- Li2MoO4 in Pnma: r2SCAN meta-GGA volume 13.3 Å^3/atom; vs measured: Li2MoO4 (R-3): volume = 13.49 Å³/atom (150 K, diffraction)
- Ni2Be in I4/mmm, (101) surface, no spin: DFT (PBE) surface energy 2.44 J/m²
- Eu2CN2F2 in P-3m1, No. 164: r2SCAN meta-GGA (remark: the magnetic order is undecided) largest atomic magnetic moment 6.74 μB, spontaneous magnetization 1.41 T, lowest energy among non-FM spin configurations, referenced to FM 0.0 meV per magnetic atom
- Be2Ti2C3 in R-3m, No. 166: r2SCAN meta-GGA ρ 4.08 g cm⁻³, decomposition energy (negative if stable) 9 meV atom⁻¹, atomisation energy per atom 6.36 eV per atom, total DOS at the Fermi energy 0.11 per eV per atom
- HfO2: monoclinic HfO2 with 1 N, 1 Si and 1 H added, and 1 O removed, in charge state +2, structure adc380: r2SCAN meta-GGA E_rel (start = 0) -0.30 eV
- ZnRh3Te6 in P-31m, (0001) surface: RPBE E_ads of CH3 (RPBE) 0.57 eV
- PbGeS2 in P21/m, No. 11: vdW-DF3-opt2 E_form -0.42 eV per atom
- CaLiN in Pnma, No. 62, ion: Li, by: vacancy: the learned potential PET-MAD (on structures that it relaxed and DFT didn't) Li vacancy migration barrier from a machine-learned potential 0.00 eV
- crystal of SnSe grown at anion share 1 and a temperature of 340 °C, with sodium doping of 10^18.92 per cm³: VASP (PBEsol with hybrid band edges) log10 of the hole concentration in cm⁻³ 18.92, compensating charge density (log10 of the value in cm⁻³) 12.45, dopant supersaturation -0.171 eV
- Ga3AuLi2 in P3m1, No. 156: r2SCAN meta-GGA ρ 6.98 g cm⁻³, decomposition energy (negative if stable) 30 meV atom⁻¹, atomisation energy per atom 2.89 eV per atom, total DOS at the Fermi energy 0.23 per eV per atom
- AuHoSi in P63mc, No. 186: r2SCAN meta-GGA volume 20.2 Å^3/atom
- PON (phosphorus oxynitride) in P-4, No. 81: r2SCAN meta-GGA E_form -1.18 eV per atom; vs measured: PON (alloy, I-42d): formation enthalpy = -371.7 kJ/mol (298 K, high-temperature solution calorimetry in sodium molybdate melt)